* chromium hafnium silicide Cr2HfSi2 [Pbcm]: GGA-PBE cell volume per atom 13.9 Å³ per atom
* cadmium(II) telluride [P6422]: Stillinger-Weber (force field) cell volume per atom 32.1 Å³ per atom [experiment: CdTe (F-43m): volume 34.01 Å³/atom (diffraction)]
* ordered WS1.25Se0.75 [Pm], +3% biaxial strain parallel to (001), zero out-of-plane strain: SCAN hole effective mass m_h* harmonically averaged over directions 0.675 m_e
* In2Ga6Te3Se5 [P3m1]: r²SCAN+D3(BJ) cell volume per atom 28.0 Å³ per atom
* magnesium lead aluminum oxide MgPbAl4O8 [F-43m]: MACE-MPA-0 (machine-learned potential) Hill shear modulus 48.66 GPa, modulus of elasticity (Hill average) 132.5 GPa, second-order elastic constant C11 213.9 GPa, second-order elastic constant C12 132.3 GPa, second-order elastic constant C44 54.74 GPa, VRH Poisson's ratio 0.361
* Hf-W compound HfW [R-3m]: MACE-MPA-0 (machine-learned potential) E_f 0.38 eV per atom
* thorium germanide Th3Ge2 [P4/mbm], -2.25% biaxial strain parallel to (001), zero out-of-plane strain: GGA-PBEsol frequency of the lowest Γ-point optical mode (negative values denote imaginary frequencies) 61.85 cm⁻¹
* ordered In0.5Ga0.5Te0.5Se0.5 [Ima2]: r²SCAN cell volume per atom 28.6 Å³ per atom
* Cd3SeTe2 [Imm2], at 4 gigapascals: PBEsol0 calculated minimum direct energy gap 2.216 eV
* trinickel tellurate [R3]: LAK maximum local spin moment 1.678 μB [experiment: ordered moment 1.93 μB (for Ni, taken as equal on the three Ni sites, at 1.5 K, by neutron diffraction, on a powder)]
* aluminium arsenide, uniaxial strain ∥ [001]: -1.2%: CHGNet 0.3.0 (machine-learned potential) E_strain 0.025 meV atom⁻¹, stress along the uniaxial loading direction (positive for tension) -0.141 GPa
* Pb3C2Ge [P3m1], at 1 GPa: GGA-PBEsol DOS within ~0.4 eV of E_F 0.243 states/eV per atom
* GaAl2PAs2 [P3m1]: GGA-PBEsol calculated minimum direct energy gap 1.361 eV
* TiTa [Pm-3m]: WC DOS within ~0.2 eV of E_F 1.958 states/eV per atom, Fermi-surface average of v_F 3.818 10⁵ m/s
* CuSnO2 [P4/nmm]: PBE+D3 (remark: doubtful: it includes the strain energy of another functional's geometry) E_f -0.87 eV per atom
* In2S2Se [P-3m1]: PBE+D3(BJ) calculated band gap E_g 0.00 eV
* titanium(IV) oxide [P6222]: AM05 electron band mass 1.14 m_e [experiment: TiO2 (anatase, I41/amd): electron mass 1 m_e (smallest effective mass, slightly oxygen-deficient)]
* molybdenum monophosphide [Fm-3m]: PET-OMat-S (machine-learned potential) E_f 0.01 eV per atom
* niobium tungsten iridium oxide Nb2WIrO8 [Cmm2]: vdW-DF-cx (remark: doubtful) DOS within ~0.4 eV of E_F 0.332 states/eV per atom
* lanthanum scandium oxide [P63/mmc], uniaxial strain ∥ [0001]: +3%: MACE-MPA-0 (machine-learned potential) cell volume per atom 15.4 Å³ per atom [experiment: unstrained LaScO3 (Pnma): volume 13.31 Å³/atom (diffraction)]
* In6P5As [P-4m2]: GFN1-xTB (tight binding) (remark: without LO-TO splitting) highest Γ-point phonon frequency 354 cm⁻¹
* ordered Sn0.5Si0.5O2 [P21/c], -1.2% (001) biaxial strain: GGA-PBEsol hole effective mass m_h* harmonically averaged over directions 1.390 m_e, E_strain 4.015 meV atom⁻¹, average of the two in-plane principal stresses (tension taken as positive) -5.137 GPa
* LuScSi2O7 [C2], +3.6% shear strain between [010] and [001]: r²SCAN electron band mass 2.24 m_e
* ordered GaP0.5As0.5 [Cm]: CHGNet 0.3.0+D3(BJ) (machine-learned potential) cell volume per atom 21.3 Å³ per atom
* tetragonal Bi2Pd: PBE+D3(BJ) (remark: without LO-TO splitting) highest Γ-point phonon frequency 108 cm⁻¹
* Si5C [I-4m2], +2% axial strain along [001] at fixed cross-section: optB88-vdW DOS within ~0.2 eV of E_F 0.025 states/eV per atom, E_strain 4.168 meV atom⁻¹, stress along the uniaxial loading direction (positive for tension) 3.989 GPa
* silver lithium fluoride Ag4LiF5 [R-3m]: SevenNet-0 (machine-learned potential) (remark: doubtful: it relaxed to a cell whose proportions differ from the given one's by over 8%) cell volume per atom 13.9 Å³ per atom
* Sr2SnMnO6 [P-3m1]: GGA-PBEsol (remark: not the ground state; without LO-TO splitting) highest Γ-point phonon frequency 644 cm⁻¹
* tetragonal barium titanium oxide, +0.8% (100) biaxial strain: rigid-ion Morse (force field) (remark: doubtful) E_strain 1.037 meV atom⁻¹, average of the two in-plane principal stresses (tension taken as positive) 1.606 GPa
* HfTiSi2 [Cmmm]: GGA-PBE a-axis length 3.779 Å, unit-cell edge length b 4.517 Å, c-axis lattice parameter 7.592 Å, theoretical density 7.240 g/cc, mean nearest-neighbor separation 2.644 Å
* Rb2NaAgTi2O6 [C2], under +2.25% shear between [001] and [010]: r²SCAN (remark: doubtful: the differences between the cells may be largely numerical noise or rounding) electron band mass 1.04 m_e
* niobium titanium silicide NbTi2Si6 [C222], uniaxial strain ∥ [010]: -0.75%: PET-OMAD-S (machine-learned potential) cell volume per atom 13.9 Å³ per atom